Calculated properties

Measurements on HfO2 (P21/c) find a volume of 11.53 Å³/atom (diffraction). According to optB88-vdW, tetragonal hafnium oxide has a mean atomic volume of 11.0 Å³ per atom.